Simulation summary

PBEsol predicts that Hf3MoNb2N6 [P-3m1] has a density of states within about 0.4 eV of the Fermi level of 0.395 states/eV per atom. r2SCAN gives β1-NiZn [#123] a density of states within about 0.2 eV of the Fermi level of 0.287 states/eV per atom and a mean Fermi velocity of 7.993 10⁵ m/s. PBEsol predicts that CdMnTe$_2$ [#8] (+2.4% uniaxial strain along [010]) has a calculated band gap of 0.91 eV. Experiment gives unstrained CdMnTe2 (alloy, F-43m) a band gap of 2.2 eV (293 K, optical absorption edge). r2SCAN predicts that SrMgO$_2$ [#123] has a hole mass (harmonic mean over directions) of 1.069 m_e. r2SCAN predicts that LiMnO$_2$ [#70] has a net moment of 0.00 μB per atom. MACE-MPA-0 (machine-learned potential) gives MnCoPt$_6$ [#25] a lowest optical phonon at the zone centre (negative if imaginary) of 61.25 cm⁻¹. r2SCAN gives Cu$_2$GaScO$_4$ [#164] a volume of 11.8 Å³ per atom. PBEsol predicts that Cu$_2$GaAlO$_4$ [#164] (+2% biaxial strain in the (0001) plane) has an energy relative to the unstrained cell of 7.010 meV/atom and a mean in-plane stress, positive in tension of 5.759 GPa. PBE gives MnTiO$_3$ [#161] a volume of 10.9 Å³ per atom. Experiment gives MnTiO3 (R-3) a volume of 10.89 Å³/atom (diffraction). HSE06@PBE gives B2 CsI (-3.6% biaxial strain in the (110) plane) a calculated band gap of 4.60 eV. Measurements on unstrained CsI (Pm-3m) find a band gap of 6.14 eV (9 K, three-photon spectroscopy). rev-vdW-DF2 gives WMoS2Se2 [Pm] (+1.5% biaxial strain in the (001) plane) a hole mass (harmonic mean over directions) of 0.755 m_e, an energy relative to the unstrained cell of 6.190 meV/atom and a mean in-plane stress, positive in tension of 3.504 GPa. PET-OMAD-S (machine-learned potential) gives rock-salt TaC [Fm-3m] (-0.8% biaxial strain in the (001) plane) (remark: without LO-TO splitting) a top optical phonon of 590 cm⁻¹. PBE+U gives Pb$_2$CdV$_2$O$_8$ [#11] an energy of formation of -2.00 eV per atom. PET-OMat-S+D3(BJ) (machine-learned potential) predicts that NaInSe$_2$ [#166] (+1.2% uniaxial strain along [1-100]) (remark: without LO-TO splitting) has a top optical phonon of 203 cm⁻¹. PBE predicts that rock salt TiC [#225] has an energy of formation of -0.89 eV per atom. As measured, it has a formation enthalpy of -183.4 kJ/mol, or -0.9504 eV/atom (298 K). PBEsol gives Ni$_3$Zn$_3$GaSb [#38] (at 8 GPa) a lattice constant a of 4.190 Å, a lattice constant b of 5.294 Å, a lattice constant c of 9.177 Å, a density of 9.196 g/cm³, a mean distance to the nearest neighbour of 2.484 Å and a shortest distance from Ga to its first shell of neighbours of 2.465 Å. TPSS gives ordered NiGe$_{0.25}$Si$_{0.75}$ [#146] a density of states within about 0.2 eV of the Fermi level of 0.346 states/eV per atom. PBEsol gives Ba$_2$ZrRuO$_6$ [#225] a net moment of 0.20 μB per atom. PET-MAD-S 1.6+D3(BJ) (machine-learned potential) gives TiSn$_3$S$_2$Se$_6$ [#156] a volume of 24.4 Å³ per atom. PBE predicts that D019 Fe3Sn [P63/mmc] (+1% biaxial strain in the (0001) plane, other dimensions held) has a calculated band gap of 0.00 eV. PET-OMAD-S+D3(BJ) (machine-learned potential) gives Mg2SSe [F-43m] an energy of formation of -1.33 eV per atom. LDA predicts that VSn$_2$S$_6$ [#164] (at 1 GPa) has a spin polarisation near the Fermi level of 76.13 % and a largest spin moment on one atom of 1.371 μB. r2SCAN gives Zr2CN [R-3m] a density of states within about 0.2 eV of the Fermi level of 0.241 states/eV per atom and a mean Fermi velocity of 8.516 10⁵ m/s. PBEsol gives RuCo$_2$NiSi$_8$ [#47] (+1.2% shear strain between [010] and [100]) a calculated band gap of 0.00 eV.